compound & symmetry & system & functional & remark & result & measured \\
\hline
GePb3SSe2Te & - & 2D slab, +1.5% uniaxial strain along the shortest lattice vector, other dimensions fixed & PBEsol & - & calculated smallest direct gap 1.124 eV & - \\
monoclinic CuGeMg2O4 & Cm & - & PBEsol & - & volume 10 Å³/atom & - \\
trigonal Ge3S2Se & P-3m1 & - & r2SCAN & - & shear modulus (Hill average) 51.28 GPa; Young's modulus (Hill average) 122.2 GPa; elastic constant C11 130.1 GPa; elastic constant C12 26.64 GPa; elastic constant C13 41.74 GPa; elastic constant C33 114.0 GPa & - \\
monoclinic OTi & C2/m & - & PET-OMat-S (machine-learned potential) & - & volume 11 Å³/atom & volume = 10.80 Å³/atom (diffraction) \\
wurtzite InSb & - & Cmc2₁ starting structure & vdW-DF-C09 & - & energy of formation 0.0 eV/atom & InSb (F-43m): formation enthalpy = -31.13 kJ/mol (298 K) \\
GeSn2N4 & P21/m & - & PET-OMat-S (machine-learned potential) & - & energy of formation 0.2 eV/atom & - \\
tetragonal HfO7Sr3Ti & I4mm & -0.75% strain applied along the [001] axis & MACE-MPA-0 (machine-learned potential) & - & energy relative to the unstrained cell 0.527 meV/atom; uniaxial stress, positive in tension -1.601 GPa & - \\
orthorhombic S2SeZn3 & C222 & - & MACE-MPA-0+D3(BJ) (machine-learned potential) & - & shear modulus (Hill average) 34.09 GPa; Young's modulus (Hill average) 89.13 GPa; Poisson's ratio (Hill average) 0.307; longitudinal speed of sound in a polycrystal 4.934 km/s; transverse speed of sound in a polycrystal 2.603 km/s; elastic Debye temperature 326.7 K & - \\
Mg3PbF8 & Cmmm & - & PBE & - & density 4.882 g/cm³; mean distance to the nearest neighbour 2.163 Å; lattice constant a 7.798 Å; lattice constant b 10.94 Å; lattice constant c 3.445 Å; mean distance from the Mg site to its 8 nearest neighbours 2.232 Å & - \\
YLuSi2O7 & C2/m & -1% biaxial strain in the (100) plane & r2SCAN & - & volume 13 Å³/atom & - \\
orthorhombic GeHf2O8Si & Cmm2 & applied [001]–[100] shear of +3.6% & PET-OMat-S (machine-learned potential) & - & energy relative to the unstrained cell 4.890 meV/atom; shear stress 4.055 GPa & - \\
orthorhombic CoF4Mg & Cmmm & - & PBEsol+U & - & net moment 0.5 μB/atom & - \\
orthorhombic Co2Ni3Si10 & Immm & -3% strain applied along the [100] axis & r2SCAN & - & volume 13 Å³/atom & - \\
alpha-SnO & P4/nmm & started as P4/nmm & optB86b-vdW & doubtful & volume 18 Å³/atom & volume = 17.46 Å³/atom (diffraction) \\
rhombohedral InO3Sc & R3c & - & PET-OMAD-S (machine-learned potential) & - & lowest optical phonon at the zone centre (negative if imaginary) 137.6 cm⁻¹ & - \\
HfSe4Zr & - & 2D slab & PBEsol & - & ionization energy 5.5 eV & - \\
MoSnSe4 & - & sheet & PBEsol & - & density of states within about 0.2 eV of the Fermi level 0.586 states/eV per atom & - \\
Be2Mn & P63/mmc & +1.6% biaxial strain in the (0001) plane, other dimensions held & PET-MAD-S 1.6 (machine-learned potential) & - & energy relative to the unstrained cell 5.475 meV/atom; mean in-plane stress, positive in tension 6.488 GPa & - \\
trigonal AlGa2Sb3 & P3m1 & - & PET-MAD-S 1.6 (machine-learned potential) & - & energy of formation -0.2 eV/atom & - \\
LaTaO4 & P-4m2 & - & AM05 & - & volume 12 Å³/atom & LaTaO4 (Cmc21): volume = 13.63 Å³/atom (diffraction) \\
hexagonal CNbPV & P-6m2 & (10-10) plane strained biaxially by -2.4% & MS2 & doubtful: the k-mesh, or the interpolation on it, may be too coarse & density of states within about 0.2 eV of the Fermi level 0.358 states/eV per atom & - \\
orthorhombic MgN2Sn & Ima2 & - & PBE & - & density 4.088 g/cm³; mean distance to the nearest neighbour 2.034 Å; lattice constant a 5.863 Å; lattice constant b 8.291 Å; lattice constant c 5.718 Å; mean distance from the Sn site to its 4 nearest neighbours 2.077 Å & - \\
orthorhombic CN4Ti4V & Immm & (001) plane strained biaxially by -0.5% & LDA & - & density of states within about 0.2 eV of the Fermi level 0.459 states/eV per atom & - \\
monoclinic O5SbTa & Pm & under 12 GPa pressure & PBE & - & calculated band gap 2.2 eV & - \\
HfMoN2 & P-6m2 & +2% biaxial strain in the (0001) plane, other dimensions held & PBE & - & mean distance to the nearest neighbour 2.232 Å; shortest distance from Hf to its first shell of neighbours 2.289 Å; longest distance from Hf to its first shell of neighbours 2.289 Å & - \\
MnPSe3 & C2 & - & PBE+D2 & - & net moment 0.0 μB/atom & - \\
ZrN & Fm-3m & on the lattice of TiN & SCAN & - & density of states within about 0.2 eV of the Fermi level 0.249 states/eV per atom; mean Fermi velocity 12.55 10⁵ m/s & - \\
WMo3S8 & P-6m2 & -1.5% uniaxial strain along [11-20] & PBE+D3(BJ) & - & mean transverse strain 0.257 % & - \\
trigonal Pt2S3Se & P3m1 & at the lattice parameters of Sn2S3Se & optB88-vdW & - & calculated band gap 0.7 eV & - \\
tetragonal Ga3HfNi12 & P4/mmm & +2% (001) biaxial strain, out-of-plane dimension fixed & PBE & - & net moment 0.0 μB/atom & - \\
orthorhombic CoFeNi & Imm2 & (001) plane strained biaxially by +1% & MEAM (force field) & - & volume 11 Å³/atom & - \\
RuCo11 & Pmm2 & -3% biaxial strain in the (001) plane & MACE-MPA-0 (machine-learned potential) & - & volume 11 Å³/atom & - \\